Calculated properties

HSE predicts that YZrNO2 (space group No. 24) (pressure: 12 GPa) has a lattice constant a of 5.576 Å, a lattice constant b of 5.650 Å, a lattice constant c of 7.917 Å, a density of 6.022 g/cm³, a mean distance to the nearest neighbour of 2.104 Å and a shortest distance from N to its first shell of neighbours of 2.029 Å. r²SCAN predicts that Sc2TiNbGe2 (space group P-4m2) has a lattice constant a of 3.913 Å, a lattice constant c of 7.352 Å, a density of 5.546 g/cm³, a mean distance to the nearest neighbour of 2.783 Å, a shortest distance from Sc to its first shell of neighbours of 2.830 Å and a longest distance from Sc to its first shell of neighbours of 2.864 Å. r²SCAN predicts that Cu4In2Sn (space group No. 166) has a lattice constant a of 3.258 Å, a lattice constant c of 40.06 Å, a density of 8.149 g/cm³, a mean distance to the nearest neighbour of 2.635 Å, a shortest distance from Cu to its first shell of neighbours of 2.407 Å and a longest distance from Cu to its first shell of neighbours of 2.739 Å. GGA-PBE gives LuMn4FeAl7 (space group Imm2) a lattice constant a of 5.021 Å, a lattice constant b of 8.694 Å and a lattice constant c of 8.688 Å. r²SCAN gives Sc2SiS (space group No. 166) a lattice constant a of 3.753 Å, a lattice constant c of 18.96 Å, a density of 3.231 g/cm³ and a mean distance to the nearest neighbour of 2.680 Å. HSE predicts that SnZrO3 (space group Amm2) has a lattice constant a of 4.065 Å, a lattice constant b of 5.898 Å, a lattice constant c of 6.035 Å, a density of 5.919 g/cm³, a mean distance to the nearest neighbour of 2.043 Å and a shortest distance from O to its first shell of neighbours of 2.001 Å. r²SCAN predicts that CaLa2Se3 (space group P-3m1) has a lattice constant a of 4.273 Å, a lattice constant c of 10.54 Å, a density of 5.529 g/cm³ and a mean distance to the nearest neighbour of 2.988 Å. r2SCAN+D3(BJ) predicts that NbP6O12 (space group No. 148) has a lattice constant a of 10.14 Å, a lattice constant c of 9.190 Å, a density of 2.867 g/cm³, a mean distance to the nearest neighbour of 1.633 Å, a shortest distance from P to its first shell of neighbours of 1.594 Å and a longest distance from P to its first shell of neighbours of 1.652 Å. r²SCAN predicts that TiV2Cr (space group No. 71) has a lattice constant a of 2.972 Å, a lattice constant b of 4.324 Å, a lattice constant c of 8.466 Å, a density of 6.159 g/cm³ and a mean distance to the nearest neighbour of 2.491 Å. r²SCAN predicts that 1T-palladium diselenide has a lattice constant a of 3.759 Å, a lattice constant c of 5.029 Å, a density of 7.135 g/cm³, a mean distance to the nearest neighbour of 2.528 Å, a shortest distance from Se to its first shell of neighbours of 2.528 Å and a longest distance from Se to its first shell of neighbours of 2.528 Å. When PdSe2 (distorted pyrite-type orthorhombic, Pbca) is measured, the density is 6.77 g/cm³. r²SCAN predicts that Ag3In (space group No. 139) has a lattice constant a of 4.211 Å, a lattice constant c of 8.290 Å, a density of 9.906 g/cm³, a mean distance to the nearest neighbour of 2.954 Å, a shortest distance from In to its first shell of neighbours of 2.954 Å and a longest distance from In to its first shell of neighbours of 2.977 Å. r²SCAN gives Ti3Te4 (space group No. 148) (under biaxial strain of -2% in the (0001) plane) a lattice constant a of 10.55 Å, a lattice constant c of 12.31 Å, a density of 5.484 g/cm³, a mean distance to the nearest neighbour of 2.709 Å, a shortest distance from Te to its first shell of neighbours of 2.706 Å and a longest distance from Te to its first shell of neighbours of 2.888 Å. r²SCAN predicts that Y2ZrIr3 (space group No. 123) (under biaxial strain of -2% in the (001) plane) has a lattice constant a of 3.217 Å, a lattice constant c of 10.92 Å, a density of 12.43 g/cm³, a mean distance to the nearest neighbour of 2.855 Å, a shortest distance from Zr to its first shell of neighbours of 2.789 Å and a longest distance from Zr to its first shell of neighbours of 2.789 Å. HSE gives scheelite-type yttrium vanadate (-4.5% uniaxial deformation along [001]) a lattice constant a of 5.084 Å, a lattice constant c of 10.70 Å, a density of 4.896 g/cm³, a mean distance to the nearest neighbour of 1.812 Å, a shortest distance from Y to its first shell of neighbours of 2.315 Å and a longest distance from Y to its first shell of neighbours of 2.381 Å. Measurements on unstrained YVO4 (I41/a) find a = 5.032, c = 11.233 Å (powder, synchrotron X-ray diffraction). Measurements on unstrained YVO4 (I41/amd) find a density of 4.22 g/cm³ (298 K). r²SCAN gives Ti2PtCuAl2 (space group No. 187) (-1.6% uniaxial deformation along [1-100]) a lattice constant a of 4.299 Å, a lattice constant c of 5.521 Å, a density of 7.598 g/cm³, a mean distance to the nearest neighbour of 2.568 Å, a shortest distance from Al to its first shell of neighbours of 2.476 Å and a longest distance from Al to its first shell of neighbours of 2.864 Å. r²SCAN gives Pd4Ag5 (space group No. 12) (under biaxial strain of +0.75% in the (001) plane) a lattice constant a of 8.986 Å, a lattice constant b of 4.069 Å, a lattice constant c of 8.449 Å, a density of 10.94 g/cm³, a mean distance to the nearest neighbour of 2.808 Å and a shortest distance from Ag to its first shell of neighbours of 2.790 Å. HSE06+D3 predicts that C2H10BN (space group P21/c) has a lattice constant a of 6.866 Å, a lattice constant b of 5.702 Å, a lattice constant c of 11.96 Å, a density of 0.868 g/cm³, a mean distance to the nearest neighbour of 1.116 Å and a β of the conventional cell of 105.5 °. When C2H10BN (P21/c) is measured, a = 7.045, b = 5.837, c = 12.233 Å (single crystal, 150 K, single-crystal X-ray diffraction, on the paper's own axes). r²SCAN gives Ta6Al7 (space group No. 166) a lattice constant a of 5.114 Å, a lattice constant c of 27.65 Å, a density of 10.14 g/cm³, a mean distance to the nearest neighbour of 2.633 Å, a shortest distance from Al to its first shell of neighbours of 2.526 Å and a longest distance from Al to its first shell of neighbours of 3.046 Å. r²SCAN predicts that Y2Ni6AlTl3 (space group No. 12) (under biaxial strain of +1% in the (100) plane) has a lattice constant a of 10.14 Å, a lattice constant b of 8.445 Å, a lattice constant c of 5.691 Å, a density of 9.427 g/cm³, a mean distance to the nearest neighbour of 2.542 Å and a shortest distance from Tl to its first shell of neighbours of 2.567 Å. GGA-PBEsol predicts that Pd3Pt2Ni3 (space group R3m) (no spin) has a lattice constant a of 2.689 Å, a lattice constant c of 50.81 Å, a density of 13.87 g/cm³ and a mean distance to the nearest neighbour of 2.587 Å. r2SCAN+rVV10 gives ordered Hf0.8Zr0.2Se1.6Te0.4 (space group No. 156) (pressure: 8 GPa) a lattice constant a of 3.659 Å, a lattice constant c of 29.26 Å, a density of 8.280 g/cm³, a mean distance to the nearest neighbour of 2.649 Å, a shortest distance from Hf to its first shell of neighbours of 2.603 Å and a longest distance from Hf to its first shell of neighbours of 2.823 Å. r²SCAN predicts that MoCo3Si4 (space group No. 146) (under biaxial strain of +0.5% in the (0001) plane) has a lattice constant a of 6.408 Å, a lattice constant c of 7.982 Å, a density of 6.759 g/cm³, a mean distance to the nearest neighbour of 2.311 Å, a shortest distance from Co to its first shell of neighbours of 2.296 Å and a longest distance from Co to its first shell of neighbours of 2.851 Å. r²SCAN gives Mo3PbO8 (space group No. 71) a lattice constant a of 6.529 Å, a lattice constant b of 6.675 Å, a lattice constant c of 6.915 Å, a density of 6.866 g/cm³ and a mean distance to the nearest neighbour of 2.000 Å. GGA-PBEsol gives UHg2 (space group P6/mmm) (+1.2% biaxial strain in the (0001) plane) a lattice constant a of 5.122 Å, a lattice constant c of 2.932 Å, a density of 15.93 g/cm³, a mean distance to the nearest neighbour of 2.932 Å, a shortest distance from U to its first shell of neighbours of 2.932 Å and a longest distance from U to its first shell of neighbours of 3.301 Å. As measured, unstrained UHg2 (C32, P6/mmm) has a = 4.99, c = 3.23 Å. As measured, unstrained UHg2 (hexagonal, P6/mmm) has a density of 15.29 g/cm³.